Calculated properties

Ti2GaP3 (P-6m2) | r2SCAN (remark: doubtful) | DOS within ~0.2 eV of E<sub>F</sub>: 0.405 states/eV per atom
β′-AgZn (Pm-3m) | PBEsol | DOS within ~0.2 eV of E<sub>F</sub>: 0.240 states/eV per atom | avg. Fermi velocity v<sub>F</sub>: 14.14 10⁵ m/s | Voigt–Reuss–Hill shear modulus: 27.95 GPa | E<sub>VRH</sub>: 77.60 GPa | elastic constant C<sub>11</sub>: 123.7 GPa | elastic constant C<sub>12</sub>: 111.8 GPa [experiment: C11 = 101.9 GPa (ultrasonic pulse-echo data of Matsuo 1980)]
A15 V3Ge (Pm-3n), +3% uniaxial strain along [111], other dimensions held | PBEsol | DOS within ~0.2 eV of E<sub>F</sub>: 1.483 states/eV per atom | strain energy E<sub>s</sub>: 8.835 meV/atom | axial stress under uniaxial loading (tensile positive): 7.409 GPa
SrSc2PbO6 (P4/mmm), at 2 GPa | LDA | DOS within ~0.2 eV of E<sub>F</sub>: 0.959 states/eV per atom